At the GGA-PBEsol level, a neutral Co-on-Pt antisite defect in PtCo₄Fe₃ [I4/mmm, tetragonal] (32-atom host supercell) shows a D(E) averaged from about 0.4 eV below to about 0.4 eV above EF of 0.869 states/eV per atom, a degree of spin polarisation around EF of -53.95 %, a total magnetization of the cell of 62.72 μB and a maximum local spin moment of 2.839 μB.

At the GGA-PBEsol level, Fe2Pt3Ni3 [I4122] shows an a of 5.303 angstrom and a cell parameter along the c axis of 14.36 angstrom.

At the PET-OMat-S (machine-learned potential) level, CuCo₃ [P6̄m2, hexagonal] shows a Hill-averaged shear modulus GH of 76.86 GPa, a Young's modulus (Voigt–Reuss–Hill average) of 200.0 GPa, an elastic tensor component C11 of 291.8 GPa, an elastic tensor component C12 of 134.4 GPa, an elastic tensor component C13 of 85.77 GPa and an elastic tensor component C33 of 311.4 GPa.

At the TM level, a neutral interstitial C atom in Zn₂NbTi [P4/mmm, tetragonal] (32-atom host supercell) shows a D(E) averaged from about 0.4 eV below to about 0.4 eV above EF of 0.650 states/eV per atom.

At the PBEsol+SOC level, the (001) surface of FePt2 [I4/mmm] (11.3 Å film) shows a D(E) averaged from about 0.2 eV below to about 0.2 eV above EF of 0.862 states/eV per atom, a maximum local spin moment of 2.926 μB and a maximum magnitude of the site-projected orbital moment of 0.064 μB.

At the OFR2 level, a (100)-oriented surface of Sn₆Au₃NiPd₂ [C2/m, monoclinic] (10.8 Å thin film) shows a work function φ of 4.23 eV.

According to MS-PBEl, GaAlAg₁₂In₂ [I4/mmm, tetragonal] has a D(E) averaged from about 0.4 eV below to about 0.4 eV above EF of 0.293 states/eV per atom and a ΔH_mix relative to InAg₆Al (P4/mmm) and InAg₆Ga (P4/mmm) of 0.943 meV per atom.

According to GGA-PBEsol, Zr₃N [R3̄c, rhombohedral] has an elastic tensor component C33 of 234.8 GPa, an elastic tensor component C44 of 75.00 GPa, a Poisson's ratio (Voigt–Reuss–Hill average) of 0.290, a longitudinal sound speed in the polycrystalline material of 5.887 km/s, an aggregate shear-wave velocity VS of 3.200 km/s and a θD from elastic constants of 408.1 K.

At the HSE level, substitutional Bi on the Sn site in Sn₃PtIr₂La₃ [P31m, trigonal] (sublattice concentration 1/9) (remark: doubtful: it includes the strain energy of another functional's geometry) shows a substitution energy E_sub of 0.29 eV.

At the r2SCAN+SOC level, CuPt₃Y₂Ge₄ [P4̄m2, tetragonal] shows a D(E) averaged from about 0.4 eV below to about 0.4 eV above EF of 0.399 states/eV per atom.

At the HSE level, CoRh [I4₁/amd, tetragonal] shows a magnetic moment per atom of 1.53 μB/atom.

At the PET-OMat-S (machine-learned potential) level, a (101)-oriented surface of Fe₂EuSi₂ [I4/mmm, tetragonal] (10.9 Å thin film) shows a surface formation energy of 1.77 J/m².

At the GGA-PBEsol level, Au₅Cr [Cmmm, orthorhombic] (remark: doubtful: it relaxed to a cell whose proportions differ from the given one's by over 8%) shows a D(E) averaged from about 0.4 eV below to about 0.4 eV above EF of 0.421 states/eV per atom and a maximum local spin moment of 3.649 μB.

According to DFT-LDA, a 2D form of MoNb₂Te₆ [C2/m, monoclinic] (N = 2 layers) has a work function φ of 4.99 eV.

At the GGA-PBEsol level, a (110) film of Sc4PdIn3 (about 9 Å thick (on the ordered crystal's own axes), with Ga for the outermost In) shows a ⟨dNN⟩ of 2.867 angstrom, a height difference Δz between the highest and lowest atoms of 6.997 angstrom and a shortest interatomic distance between a substituted site and the remainder of the film of 2.914 angstrom.

According to sX-LDA, a (001)-oriented surface of TlO₄Br [Pnma, orthorhombic] (11.4 Å thin film) has a theoretical band gap Eg of 4.65 eV.

According to GGA-PBEsol, NiCoGe₄ [Fmmm, orthorhombic] has an a of 8.092 angstrom, a lattice constant b of 8.101 angstrom and a cell parameter along the c axis of 10.19 angstrom.

According to r²SCAN, Al₂Zr₃O [P4₁32, cubic] has an a of 7.368 angstrom.

At the r²SCAN level, a neutral P-on-As antisite defect (site 2 of 3) in Ga₆PAs₅ [P4̄m2, tetragonal] (24-atom host supercell) shows an avg. 1NN radial relaxation around the defect (+ outward, − inward) of -0.061 angstrom and a greatest distance moved by any host atom of 0.062 angstrom.

According to r²SCAN, a (100)-oriented surface of InBaSb [Pnma, orthorhombic] (8.2 Å thin film) has a surface formation energy of 0.68 J/m².

At the r2SCAN+SOC level, Pt2Ag [P2/m] shows a theoretical band gap Eg of 0.00 eV.

At the r2SCAN+rVV10 level, Al substituting for Mn in MnGa2Se4 [I-4] (1 in 5) shows a total magnetization of the cell of 19.07 μB and a maximum local spin moment of 4.301 μB.

At the TASK level, a neutral vacant Rb site in rubidium metaarsenite (RbAsO₂) [Pbcm, orthorhombic] (32-atom host supercell) shows a total magnetization of the cell of 1 μB and a maximum local spin moment of 0.180 μB.

According to r²SCAN, a (110)-oriented surface of Ni₄TiMg₃ [P4/mmm, tetragonal] (10.5 Å thin film) has a surface formation energy of 1.50 J/m².

At the EAM (force field) level, AgCo₃ [P6̄m2, hexagonal] (remark: without LO-TO splitting) shows a top zone-centre optical mode of 296 cm⁻¹.

According to vdW-DF3-opt1, Zn₂MgSe₃ [I4̄m2, tetragonal] has a conduction-band effective mass of 0.12 mₑ.

According to r²SCAN, a (101̄0)-oriented surface of Al₅CuY₃ [P6̄2m, hexagonal] (12.0 Å thin film) has a surface formation energy of 1.35 J/m².

At the r²SCAN level, Al₂Ga₆N₅As₃ [P1, triclinic] shows a D(E) averaged from about 0.4 eV below to about 0.4 eV above EF of 0.041 states/eV per atom.

According to SevenNet-0 (machine-learned potential), Zr3PtNi2Zn3 [P-62m] has a volume of 16.4 Å^3/atom.

According to r²SCAN, BaO₆Br₂ [C2/c, monoclinic] has a formation energy from the elements of -0.79 eV atom⁻¹. When it is measured, the formation enthalpy is -752.7 kJ/mol (compiled standard thermochemical table).

At the HSEsol level, the (10-10) surface of Co3Zn [R-3m] (6.5 Å film) shows a work function φ of 4.36 eV.

At the GGA-PBEsol level, a (010)-oriented surface of Al₃Cu₂Sr₄ [C2/m, monoclinic] (4.0 Å thin film) shows a work function φ of 2.47 eV.